DFT results

crystal, space group, case, functional, remark, result, lab value
Re3Te2Se2Br, -, "free-standing 2D crystal, +1.5% in-plane biaxial strain", PBE, -, electron affinity 4.98 eV, -
AuAlH4, "Cmmm, orthorhombic", -, PBE, doubtful: it includes the strain energy of another functional's geometry, energy of formation 0.24 eV per atom, -
Ba2HfRuO6, "P4/mmm, tetragonal", "(001)-plane biaxial strain: +1.6%, cell clamped out of plane", PBEsol, not the ground state, net moment 0.16 μB per atom, -
CrNi3, "R-3m, rhombohedral", biaxially strained by -3.6% in the (0001) plane, PBEsol, -, net moment 0.29 μB per atom, -
InGaN2, "Cm, monoclinic", -0.8% uniaxial strain parallel to [100], PET-OMat-S (machine-learned potential), -, "energy relative to the unstrained cell 0.541 meV/atom; uniaxial stress, positive in tension -1.561 GPa", -
H2Se, "P4_2nm, tetragonal", -, rev-vdW-DF2, -, hole mass (harmonic mean over directions) 0.875 m_e, -
AgCuS, "Cmcm, orthorhombic", biaxially strained by +0.75% in the (100) plane, revPBE+D3(BJ), -, calculated band gap 0.17 eV, "unstrained AgCuS (room-temperature orthorhombic (beta), Cmc21): band gap = 0.9 eV (optical diffuse reflectance)"
HfZrSiGeO8, "Cm, monoclinic", -, MACE-MPA-0 (machine-learned potential), -, lowest optical phonon at the zone centre (negative if imaginary) -185.9 cm⁻¹, -
LaAg2, "P6/mmm, hexagonal", -, LDA, -, density of states within about 0.2 eV of the Fermi level 0.899 states/eV per atom; mean Fermi velocity 4.135 10⁵ m/s, -
LaIr3GeSi, P-6m2, -, RPBE, -, calculated band gap 0.00 eV, -
WAsBi, "Pmn2_1, orthorhombic", with the lattice vectors of WSbBi, PBE, "doubtful: the cells may differ in a second way, such as a distortion that only some of them made, so their differences needn't come from the stated change", density of states within about 0.2 eV of the Fermi level 0.471 states/eV per atom, -
RbK2Mn2F7, I4/mmm, -, vdW-DF, not the ground state, mean electron mass 2.87 electron masses, -
TiSTe, -, "sheet, +2% uniaxial strain along a shortest lattice vector", BLYP, doubtful, electron affinity 4.65 eV, -
CdZnBr2I2, "Pmm2, orthorhombic", -, GW (G0W0 from LDA), -, calculated band gap 3.41 eV, -
Fe2CoPt, "Amm2, orthorhombic", +3% uniaxial strain parallel to [001], AM05, -, density of states within about 0.4 eV of the Fermi level 1.026 states/eV per atom; spin polarisation near the Fermi level -57.75 %; largest spin moment on one atom 2.844 μB, -
Sr2Ga3Al5, P2, -, PBEsol, -, volume 21.4 Å³ per atom, -